Simulation summary

Zr5NbC6 (C2/m)
functional: DFT-r2SCAN
volume: 12.7 Å3/atom

MgScAlO4 (R3m)
functional: DFT-HSE06
volume: 10.7 Å3/atom

Cu2MnS3 (Fdd2)
functional: DFT-r2SCAN
volume: 18.2 Å3/atom

LiBeN (P21/c)
functional: DFT-r2SCAN
volume: 8.4 Å3/atom
experiment: volume 8.58 Å³/atom (diffraction)

LaCo2Ge2 (I4/mmm)
functional: DFT-r2SCAN
volume: 17.4 Å3/atom

TiNbTc2 (Fm-3m)
functional: DFT-r2SCAN
volume: 15.4 Å3/atom

BiVO4 (Pbcn)
functional: r2SCAN+rVV10
volume: 13.1 Å3/atom
experiment: volume 13.51 Å³/atom (diffraction)

La8PdAu4 (R-3m)
functional: DFT-PBEsol
volume: 32.2 Å3/atom

PmTiO3Cl (C2/m)
functional: DFT-HSE06
volume: 15.7 Å3/atom

Na2Mn3O7 (P-1)
functional: DFT-r2SCAN
volume: 11.2 Å3/atom
experiment: volume 11.43 Å³/atom (diffraction)

Ni3Sb (Pmmn)
functional: DFT-r2SCAN
volume: 12.5 Å3/atom
experiment: volume 13.02 Å³/atom (diffraction)

Li3RhH4 (Cmcm)
functional: HSE06+D3
volume: 8.3 Å3/atom

NiZn4 (I4/m)
functional: DFT-r2SCAN
volume: 12.9 Å3/atom

Ca2PrZn (I4/mmm)
functional: r2SCAN+rVV10
volume: 32.6 Å3/atom

NaSr4B3N6 (Im-3m)
functional: DFT-r2SCAN
volume: 15.3 Å3/atom
experiment: volume 15.48 Å³/atom (diffraction)

Th2Ir6B (Fm-3m)
functional: DFT-r2SCAN
volume: 16.5 Å3/atom